Calculated properties

| Compound | Symmetry | System | Method | Remark | Result | measured |
|---|---|---|---|---|---|---|
| B1 HfN | - | - | rVV10 | doubtful: it includes the strain energy of another functional's geometry | energy of formation -1.75 eV/atom | formation enthalpy = -368.84 kJ/mol (298 K) |
| PbSb2Te4 | R-3m | Cl substituting for Te (3-fold site), 1 in 16 | r2SCAN+rVV10 | - | lattice constant a 4.388 Å; lattice constant c 41.85 Å; mean distance from the doped site to its 3 nearest neighbours 2.948 Å; change in volume per atom -0.332 % | - |
| W3MoSe4Te3S | Pm, no. 6 | - | LDA | doubtful: it includes the strain energy of another functional's geometry | energy of formation -0.49 eV/atom | - |
| (111)-oriented L12 TiZn3 surface | - | 6.7 Å film | optB86b-vdW | - | work function 4.12 eV | - |
| (010)-oriented InGaN2 surface | R-3m, no. 166 | 9.5 Å film | PBE | - | computed band gap 0.00 eV | In0.5Ga0.5N (alloy, wurtzite, P63mc): band gap = 1.75 eV (film, 295 K, optical absorption) |
| antiperovskite Ca3NBi | Pm-3m | - | PBE+D4 | - | energy of formation -1.04 eV/atom | - |
| HfZrSiGeO8 | I-4m2 | - | r2SCAN | doubtful: it includes the strain energy of another functional's geometry | energy of formation -3.15 eV/atom | - |
| 3R-MoS2 | - | - | PBE+D3(BJ) | - | volume 17.2 Å³/atom | volume = 17.68 Å³/atom (diffraction) |
| Sc4InN5 | I4/m, no. 87 | Sn_In center, 1 in 4 | PBEsol | - | computed widest gap near the Fermi level 0.847 eV; computed gap between filled and empty levels 0.000 eV | - |
| rock-salt NaBr | Fm-3m | - | PBE | - | lattice constant a 6.036 Å; density 3.108 g/cm³; mean distance to the nearest neighbour 3.018 Å; mean distance from Br to its 6 nearest neighbours 3.018 Å | a = 5.96 Å (rock-salt (B1), 298 K), density = 3.2 g/cm³ (NaCl structure) |
| SnPt2Se6 | P-3m1, no. 164 | O_i⁰ center, 36-atom cell | rev-vdW-DF2 | - | density of states within about 0.4 eV of the Fermi level 0.212 states/eV per atom | - |
| hexagonal perovskite RbNiCl3 | - | - | r2SCAN | - | largest spin moment on one atom 1.597 μB | ordered moment = 1.3 μB (for Ni, neutron diffraction) |
| HfVTe4 | P2/m, no. 10 | 2D sheet, 2 layers | PBE+D3(BJ) | - | mean distance to the nearest neighbour 2.759 Å; height between the outermost atoms 10.12 Å; mean spacing of the layers 6.500 Å | - |
| TaWGeSi3 | Amm2 | (010) surface, 6.9 Å film | PBEsol | - | surface energy 2.35 J/m2 | - |
| TiMo | Pm-3m | Hf substituting for Ti, 1 in 16 | r2SCAN | - | density of states within about 0.4 eV of the Fermi level 1.471 states/eV per atom | - |
| SnGeSe2 | Pmc21, no. 26 | 2D sheet, 1 layer | optB88-vdW | doubtful: it includes the strain energy of another functional's geometry | energy of formation -0.21 eV/atom | - |
| Cs2TiBrICl4 | I4mm | (100) surface, 14.8 Å film | B3LYP | - | electron affinity 4.19 eV | - |
| TaWSSe3 | P3m1, no. 156 | Cl_S center, 1 in 4 | r2SCAN | - | density of states within about 0.4 eV of the Fermi level 0.251 states/eV per atom | - |
| Ti5NbN6 | C2/m | (100) surface, 4.5 Å film | PBE | - | work function 2.94 eV | - |
| Ta2W | P4/mmm | - | PBE | - | computed band gap 0.00 eV | - |
| LiGaSe2 | R3m | - | PBE | doubtful | elastic constant C44 10.11 GPa; Poisson's ratio (Hill average) 0.318; longitudinal speed of sound in a polycrystal 3.513 km/s; transverse speed of sound in a polycrystal 1.815 km/s; elastic Debye temperature 209.2 K | - |
| orthorhombic NiGe | Pnma | (100) surface, 8.0 Å film | PBEsol | - | surface energy 2.02 J/m2 | - |
| HfZr2N3 | P-3m1, no. 164 | Hf_Zr⁰ center (site 2 of 2), 36-atom cell | PBE | - | density of states within about 0.4 eV of the Fermi level 0.268 states/eV per atom | - |
| Al10As2Sb3P5 | Pm, no. 6 | - | mBJ | - | computed band gap 1.33 eV | - |
| (010)-oriented ScAlN2 surface | Pna21, no. 33 | 10.3 Å film | PBEsol | - | electron affinity 2.04 eV | - |
| (110)-oriented CsCl-type FeRh surface | - | 8.5 Å film | PBE | - | surface energy 1.92 J/m2 | - |
| HfO2 | - | slab model of the (010) surface, about 8 Å thick, with W for the outermost Hf | r2SCAN | - | ionization energy 5.77 eV | - |
| (11-20)-oriented CuPt-ordered Ga2AsSb surface | - | 8.3 Å film | rVV10 | - | electron affinity 4.15 eV | - |
| Nb4Zn3Al6Si3 | Pmm2, no. 25 | - | PBEsol | - | lattice constant a 3.705 Å; lattice constant b 7.462 Å; lattice constant c 8.687 Å; density 5.628 g/cm³; mean distance to the nearest neighbour 2.623 Å; mean distance from Zn to its 12 nearest neighbours 2.770 Å | - |
| zinc-blende GaAs | F-43m | (110) surface, 6.0 Å film | WC | doubtful: it includes the strain energy of another functional's geometry | surface energy 0.72 J/m2 | surface energy = 0.87 J/m² ((110) face, fracture energy, fracture experiments) |
| α-CsSnI3 | Pm-3m | - | PBEsol | - | energy of formation -1.11 eV/atom | - |
| Sc2SnGeSb2Te8 | C222, no. 21 | - | PBE | doubtful: it includes the strain energy of another functional's geometry | energy of mixing from ScGeSbTe4 and ScSnSbTe4 in the I-4m2 structure -1.922 meV/atom | - |